DFT results

Compound; Symmetry; Case; Method; Atomic volume [Å^3/atom]; observed
diindium pentatelluride (In2Te5); I4/m; +0.75% uniaxial strain along [001]; PBEsol; 33; unstrained In2Te5 (C2/c): volume 35.19 Å³/atom (diffraction)
Ti3Zr2Ba2O12; R-3; +3% uniaxial strain along [11-20]; rigid-ion Morse (force field); 13; -
Zn5CdO6; Cm; -; AM05; 12; -
AlGa2N2Sb; Imm2; -; PBEsol; 17; -
pyrite-type zinc diselenide; Pa-3; -; LDA; 20; -
W3Ag; P2/m; -; rev-vdW-DF2; 16; -
CoPdO2 delafossite; -; at 3 GPa; PET-OMat-S (machine-learned potential); 10; -
AuCa2As; Fm-3m; +1.5% biaxial strain in the (110) plane; CHGNet 0.3.0 (machine-learned potential); 25; -